formula & symmetry & case & theory & average volume per atom [Å3/atom] & experiment \\
\hline
orthorhombic Ag$_3$AuCu$_2$Sn$_2$ & Amm2, no. 38 & external pressure of 5 GPa & PBEsol & 16.2 & - \\
tetragonal Zn$_2$SSe & P$\bar{4}$m2, no. 115 & biaxial ε$_∥$ = +0.75%, (001) plane & rVV10 & 22.2 & - \\
tetragonal Ga$_2$AlPAs$_2$ & I$\bar{4}$m2, no. 119 & +0.75% [100] uniaxial strain & GFN1-xTB (tight binding) & 22.8 & - \\
trigonal In$_2$Ga$_2$SSe$_3$ & P3m1, no. 156 & - & PBE+D3(BJ) & 26.2 & - \\
tetragonal FeBiAsS & P4/nmm, no. 129 & - & PBE & 21.4 & - \\
rhombohedral Sn$_3$Ge$_3$As$_8$ & R$\bar{3}$m, no. 166 & external pressure of 0.5 GPa & PBE & 25.2 & - \\
Cu3Au-type HfRh$_3$ & - & external pressure of 20 GPa & rSCAN & 13.9 & HfRh3 (Pm-3m) at ambient pressure: volume 14.96 Å³/atom (diffraction) \\
trigonal titanium(IV) oxide & P3$_1$21, no. 152 & - & rigid-ion Morse (force field) & 19.2 & TiO2 (P42/mnm): volume 10.39 Å³/atom (300 K, diffraction) \\
rhombohedral TaNbSi$_2$ & R$\bar{3}$m, no. 166 & external pressure of 4 GPa & r2SCAN & 16.5 & - \\
chalcopyrite copper gallium ditelluride & I$\bar{4}$2d, no. 122 & - & PET-MAD-S 1.6+D3(BJ) (machine-learned potential) & 26.9 & - \\
2H-SiGe & - & +2.4% [11$\bar{2}$0] uniaxial strain & PBEsol & 21.7 & - \\
wurtzite cadmium(II) telluride & P6$_3$mc, no. 186 & - & Stillinger-Weber (force field) & 34.0 & CdTe (F-43m): volume 34.01 Å³/atom (diffraction) \\
hexagonal MoC$_2$ & P6$_2$22, no. 180 & - & PET-MAD-S 1.6 (machine-learned potential) & 8.9 & - \\
ScTaMo2 & P2/m & -1% biaxial strain in the (001) plane & PBE & 17.3 & - \\
ilmenite nickel titanium trioxide & R$\bar{3}$, no. 148 & biaxial ε$_∥$ = +2.4%, (0001) plane & PET-OMat-S (machine-learned potential) & 10.7 & unstrained NiTiO3 (R-3): volume 10.11 Å³/atom (diffraction) \\
cubic boron antimonide & - & - & SCAN & 18.2 & - \\
hexagonal Ta$_5$NbC$_6$ & P$\bar{6}$, no. 174 & external pressure of 3 GPa & PBE & 12.1 & - \\
rhombohedral sodium indate & R$\bar{3}$m, no. 166 & - & MACE-MPA-0 (machine-learned potential) & 12.9 & - \\
tetragonal hafnium(IV) oxide & - & biaxial ε$_∥$ = -1%, (001) plane & PET-OMAD-S (machine-learned potential) & 10.7 & unstrained HfO2 (P21/c): volume 11.53 Å³/atom (diffraction) \\
trigonal BaSr$_2$Zr$_3$O$_9$ & P$\bar{3}$m1, no. 164 & - & SevenNet-0 (machine-learned potential) & 15.0 & - \\
rhombohedral Cs$_4$BiNbI$_{12}$ & R$\bar{3}$m, no. 166 & - & PET-OMat-S (machine-learned potential) & 50.4 & - \\
In2GaSe2S & Cm & +2.4% biaxial strain in the (100) plane & PBE+D3(BJ) & 27.6 & - \\
orthorhombic CdZn$_3$S$_2$Se$_2$ & Cmm2, no. 35 & biaxial ε$_∥$ = +2.4%, (100) plane & PBEsol+D3 & 22.4 & - \\
CoNi3Ge2Si2 & Pm & - & PBEsol & 12.4 & - \\